Simulation summary

Within PBEsol, beta-tin Si (under biaxial strain of +2% in the (001) plane) is found to have an out-of-plane strain normal to (001) of -1.720 %.
Within rev-vdW-DF2, epsilon-HfH2 [I4/mmm] is found to have a calculated E_g of 0.00 eV.
Ni3In2PBr [R3m] was studied in r²SCAN, where its density of states within about 0.2 eV of the Fermi energy equals 0.430 states/eV per atom.
Within HSE06@PBE, KBiZr2O6 [Pmm2] (pressure: 7.5 GPa) is found to have a calculated E_g of 5.12 eV.
Within PET-OMat-S (machine-learned potential), BaGa2B2 [I4/mmm] is found to have a heat of formation of 0.28 eV/atom.
Within PBEsol, B2 CoFe [Pm-3m] (at 15 GPa) is found to have a volume of 10.5 Å3/atom. When CoFe (Pm-3m) at ambient pressure is measured, the volume is 11.66 Å³/atom (diffraction).
Ga3AlP2As2 [Amm2] was studied in LAK, where its calculated E_g equals 1.93 eV.
FeCo2 [P-6m2] was studied in EAM (force field), where its volume equals 11.2 Å3/atom.
B2 LiAu was studied in PBEsol, where its cell length a equals 3.069 Å, its theoretical density equals 11.71 g/cm^3, its nearest-neighbor distance averaged over all atoms equals 2.658 Å and its min. NN distance for Au equals 2.658 Å.
2H delafossite AgCoO2 was studied in PET-OMat-S (machine-learned potential) (remark: without LO-TO splitting), where its top zone-centre optical mode equals 655 cm^-1.
Hf4AuMgAl6 [C2/m] was studied in PBEsol, where its density of states within about 0.4 eV of the Fermi energy equals 0.571 states/eV per atom.
A sheet of ScBiSb2Te6 was studied in PBEsol (remark: doubtful), where its electron affinity equals 4.55 eV.
Mg3Zn5O8 [P3m1] (+1% biaxial strain in the (11-20) plane) was studied in PBE+D3(BJ), where its harmonic average of the effective mass of holes over crystal directions equals 0.843 m_e.
HfTaAlC [P-3m1] (uniaxially strained by +2.4% along [0001]) was studied in LDA, where its density of states within about 0.2 eV of the Fermi energy equals 0.342 states/eV per atom.
HfWS3Se [P3m1] was studied in PBE+D3(BJ), where its theoretical density equals 7.480 g/cm^3, its nearest-neighbor distance averaged over all atoms equals 2.499 Å, its cell length a equals 3.360 Å, its c equals 12.21 Å and its ⟨d⟩ from the Hf site to its 6 NNs equals 2.518 Å.
RuPtNi2Al8 [C2] (+2.25% [010]/[100] shear strain) was studied in PBE, where its density of states within about 0.4 eV of the Fermi energy equals 0.453 states/eV per atom, its E_strain equals 1.248 meV atom⁻¹ and its τ equals 1.165 GPa.
Within PBE, Sn3PO4F3 [R3] (under biaxial strain of +1% in the (0001) plane) is found to have a cell length a of 12.45 Å, a c of 4.718 Å, a theoretical density of 3.998 g/cm^3, a nearest-neighbor distance averaged over all atoms of 1.862 Å, a distance from fluorine to the closest atom in its first coordination shell of 2.116 Å and a d_max from F to its first coordination shell of 2.325 Å. In experiments on unstrained Sn3PO4F3 (R3), a = 11.854, c = 4.627 Å (single crystal, 295 K, single-crystal X-ray diffraction).
Rh2Sb [Fm-3m] was studied in PBEsol, where its volume equals 17.8 Å3/atom. In experiments on Rh2Sb (Pnma), the volume is 15.89 Å³/atom (diffraction).
Within PBE, zinc-blende GaN [F-43m] (+0.75% uniaxial strain along [111]) is found to have an E_strain of 0.670 meV atom⁻¹ and a tension-positive uniaxial stress of 2.531 GPa.
Within PBEsol, In3GaP4 [Pmm2] is found to have a volume of 24.0 Å3/atom.
Within LDA+U, Pb2TiSnO6 [Pmm2] (+1.8% shear strain between [010] and [001]) (remark: doubtful) is found to have a harmonic average of the effective mass of holes over crystal directions of 0.634 m_e.
Cr2OTeBr2 [Pmm2] was studied in rev-vdW-DF2, where its net magnetic moment μ equals 1.08 μB/atom.
Within PBE+D3(BJ), WReS4 [P-3m1] is found to have a theoretical density of 8.041 g/cm^3, a nearest-neighbor distance averaged over all atoms of 2.399 Å, a cell length a of 3.152 Å, a c of 23.91 Å and a ⟨d⟩ from the Re site to its 6 NNs of 2.394 Å.
wurtzite BN (-3% strain along the [11-20] axis, no transverse cell relaxation) was studied in r²SCAN, where its calculated E_g equals 5.47 eV. Experiment gives unstrained BN (hexagonal, P63/mmc) a band gap of 6.4 eV (approximate).
Nb2CGe MAX phase was studied in vdW-DF-cx, where its density of states within about 0.2 eV of the Fermi energy equals 0.376 states/eV per atom.
Within PET-OMAD-S (machine-learned potential), HfTaNb2N4 [P2/m] (pressure: 5 GPa) is found to have a volume of 10.5 Å3/atom.
CdHgSe2 [P3m1] (-2.4% uniaxial strain along [1-100]) was studied in PBE, where its volume equals 30.1 Å3/atom.
Within PBE, cubic Mn3Ga [Fm-3m] (under biaxial strain of -1% in the (001) plane) (remark: not the ground state) is found to have a volume of 11.9 Å3/atom.
VNbC2 [P-6m2] (at 5 GPa) was studied in PBE, where its density of states within about 0.2 eV of the Fermi energy equals 0.765 states/eV per atom, its mean carrier speed at the Fermi energy equals 2.923 10⁵ m/s, its spin polarization near E_F equals 3.64 % and its largest single-site spin moment (m_max) equals 0.487 μ_B.
Within PET-OMAD-S (machine-learned potential), Ga2Al3BAs6 [P3m1] is found to have a C44 of 33.89 GPa, a ν_VRH of 0.277, an empirically estimated Vickers hardness of 5.835 GPa, a polycrystalline longitudinal elastic wave velocity v_l of 5.319 km s⁻¹, a polycrystalline transverse sound velocity of 2.956 km s⁻¹ and a Debye temperature from elastic wave velocities of 353.6 K.
Within vdW-DF-cx, MgZn4S3Se2 [R3m] is found to have a volume of 22.1 Å3/atom.
Within PBE, full-Heusler MnNi2Ge (uniaxially strained by -3% along [001]) is found to have a calculated E_g of 0.00 eV.